Simulation summary

With r²SCAN, we obtain for Ga2Ge2O7 (C2/m, monoclinic) a volume per atom of 11.2 A^3/atom.
Calculations on HfCa6Se2S6 (Fm-3m, cubic) with PET-OMAD-S (machine-learned potential) yield a volume per atom of 24.2 A^3/atom.
Calculations on ZnHf2 (I4/mmm, tetragonal) with r²SCAN yield a volume per atom of 19.5 A^3/atom.
Calculations on Bi3Ca3As2PSeS2 (P1, triclinic) with r²SCAN yield a volume per atom of 26.0 A^3/atom.
With Tersoff (force field), we obtain for SiO2 (P21/c) a volume per atom of 15.0 A^3/atom. In the lab, SiO2 (P3221) shows a volume of 12.56 Å³/atom (diffraction).
With PET-OMat-S (machine-learned potential), we obtain for Cr3PtAu4 (Cmmm) (remark: not the ground state) a volume per atom of 16.7 A^3/atom.
Calculations on PdAg4Zn5 (P4/mmm) with PBEsol yield a volume per atom of 14.9 A^3/atom.
With r²SCAN, we obtain for Ga3In6BP4As6 (C2, monoclinic) a volume per atom of 23.9 A^3/atom.